Simulation summary

Formula & Space group & Case & expt. & Functional & Result \\
\hline
Cd$_2$STe & P4/mmm, No. 123 & - & - & LDA & density of electronic states g(E) within roughly 0.2 eV on either side of the Fermi level 0.266 states/eV per atom; average v$_F$ 4.798 10⁵ m/s \\
Ta & Pm-3n & - & - & PBEsol & density of electronic states g(E) within roughly 0.2 eV on either side of the Fermi level 0.983 states/eV per atom \\
TiIr$_3$Si$_3$Ge & Pm, No. 6 & - & - & PBEsol & density of electronic states g(E) within roughly 0.2 eV on either side of the Fermi level 0.484 states/eV per atom \\
hcp Al & P63/mmc & -2.4% biaxial strain in the (0001) plane & - & PBEsol & density of electronic states g(E) within roughly 0.2 eV on either side of the Fermi level 0.409 states/eV per atom; avg. in-plane stress (+ = tension) -3.759 GPa \\
fluorite-type lutetium dihydride & Fm$\bar{3}$m, No. 225 & -1% biaxial strain in the (111) plane & - & WC & density of electronic states g(E) within roughly 0.2 eV on either side of the Fermi level 0.191 states/eV per atom; average v$_F$ 7.208 10⁵ m/s \\
PdNiSi2 & P21 & +1% biaxial strain in the (010) plane & - & rSCAN & density of electronic states g(E) within roughly 0.2 eV on either side of the Fermi level 0.315 states/eV per atom \\
sodium & Im$\bar{3}$m, No. 229 & - & shear modulus = 1.7 GPa (295 K, acoustic), Young's modulus = 6.8 GPa (bcc), C11 = 7.59 GPa (single crystal, 298 K), C12 = 6.1 GPa (single crystal, 300 K) & AM05 & density of electronic states g(E) within roughly 0.2 eV on either side of the Fermi level 0.440 states/eV per atom; average v$_F$ 11.13 10⁵ m/s; shear modulus (VRH average) 4.54 GPa; Young's modulus E in the Hill approximation 11.76 GPa; elastic constant C$_{11}$ 12.68 GPa; elastic constant C$_{12}$ 7.98 GPa \\
WP & I41md & +3% uniaxial strain along [100] & - & PBE & density of electronic states g(E) within roughly 0.2 eV on either side of the Fermi level 0.522 states/eV per atom; average v$_F$ 4.888 10⁵ m/s \\
WMo intermetallic & Cmmm, No. 65 & -0.8% uniaxial strain along [001] & - & LDA (VWN) & density of electronic states g(E) within roughly 0.2 eV on either side of the Fermi level 0.560 states/eV per atom; average v$_F$ 7.605 10⁵ m/s \\
alpha-zirconium & - & - & - & revTPSS & density of electronic states g(E) within roughly 0.2 eV on either side of the Fermi level 0.991 states/eV per atom; average v$_F$ 3.360 10⁵ m/s \\
L12 Pt3In & Pm-3m & - & - & PBE & density of electronic states g(E) within roughly 0.2 eV on either side of the Fermi level 0.778 states/eV per atom; average v$_F$ 3.843 10⁵ m/s; shear modulus (VRH average) 64.53 GPa; Young's modulus E in the Hill approximation 174.5 GPa; elastic constant C$_{11}$ 257.1 GPa; elastic constant C$_{12}$ 166.6 GPa \\
VTi$_3$Si$_2$Ge$_2$ & Pm, No. 6 & +2.4% biaxial strain in the (010) plane, other dimensions held & - & vdW-DF-cx & density of electronic states g(E) within roughly 0.2 eV on either side of the Fermi level 0.556 states/eV per atom; ΔE vs. the undeformed cell 16.67 meV/atom; avg. in-plane stress (+ = tension) 6.966 GPa \\